DFT results

Calculations on SiGe in P-6m2, #187 (biaxially strained by -1% in the (10-10) plane) with PET-OMat-S (machine-learned potential) yield a mean atomic volume of 22 A^3/atom. With MACE-MPA-0 (machine-learned potential), we obtain for NaIn in R-3m, #166 a mean atomic volume of 28 A^3/atom. When NaIn (Fd-3m) is measured, the volume is 24.63 Å³/atom (diffraction). Calculations on PbHgTe2 in P3m1, #156 with LDA yield a mean atomic volume of 38 A^3/atom. Calculations on Ag2In2Bi in P3m1, #156 with PBEsol yield a mean atomic volume of 24 A^3/atom. With PBE, we obtain for Sr2CaMoO6 in Fm-3m (at 4.5 GPa) a mean atomic volume of 14 A^3/atom. When Sr2CaMoO6 (P21/c) at ambient pressure is measured, the volume is 13.79 Å³/atom (diffraction). Calculations on Ba2ZrTiO6 in Fm-3m, #225 with PET-MAD-S 1.6+D3(BJ) (machine-learned potential) yield a mean atomic volume of 14 A^3/atom. Calculations on Pd3Au3Sn2 in R-3m with PET-OMat-S (machine-learned potential) yield a mean atomic volume of 18 A^3/atom. With GFN1-xTB (tight binding), we obtain for GaAs (biaxially strained by +3% in the (001) plane) a mean atomic volume of 25 A^3/atom. Measurements on unstrained GaAs (F-43m) find a volume of 22.59 Å³/atom (diffraction). With BLYP, we obtain for Ga2NP in R3m, #160 (at 3 GPa) a mean atomic volume of 17 A^3/atom. With MACE-MPA-0 (machine-learned potential), we obtain for Hf3Zr5N8 in P3m1, #156 a mean atomic volume of 12 A^3/atom. Calculations on MgCuZn in Imma, #74 with PBEsol yield a mean atomic volume of 15 A^3/atom. With PBE, we obtain for Fe8Ni15C6 in Fm-3m, #225 a mean atomic volume of 10 A^3/atom. With PBEsol, we obtain for Pb2HfTaO6 in P4/mmm a mean atomic volume of 14 A^3/atom. Calculations on In3Ga5Se6S2 in P3m1 (-1% biaxial strain in the (0001) plane) with rev-vdW-DF2 yield a mean atomic volume of 26 A^3/atom. With MACE-MPA-0 (machine-learned potential), we obtain for CuAlO2 in P3m1, #156 a mean atomic volume of 12 A^3/atom. Experimentally, CuAlO2 (R-3m) has a volume of 10.04 Å³/atom (diffraction). Calculations on MgO in F-43m with PBE yield a mean atomic volume of 13 A^3/atom. Measurements on MgO (Fm-3m) find a volume of 9.35 Å³/atom (300 K, diffraction). Calculations on HfNbN2 in P4/mmm with PBE yield a mean atomic volume of 11 A^3/atom. With PBE+D3(BJ), we obtain for AlB3N4 in Imm2 (at 4.5 GPa) a mean atomic volume of 9 A^3/atom. With PW91, we obtain for Ag3AuCu2Sn2 in Pm (+1.5% biaxial strain in the (010) plane) a mean atomic volume of 18 A^3/atom. Calculations on LiNiO2 in C2/m, #12 with MACE-MPA-0 (machine-learned potential) yield a mean atomic volume of 9 A^3/atom. Calculations on Li2PbSn in P4/mmm, #123 (+1.5% [110] uniaxial strain) with MACE-MPA-0 (machine-learned potential) yield a mean atomic volume of 22 A^3/atom. With optB88-vdW, we obtain for MoReS4 in R3m (at 6 GPa) a mean atomic volume of 17 A^3/atom. With RPBE, we obtain for rock-salt VO a mean atomic volume of 9 A^3/atom. Experiment gives VO (Fm-3m) a volume of 8.57 Å³/atom (diffraction). With r2SCAN, we obtain for CdZn2O3 in P63mc, #186 (+1.6% [0001] uniaxial strain) a mean atomic volume of 13 A^3/atom.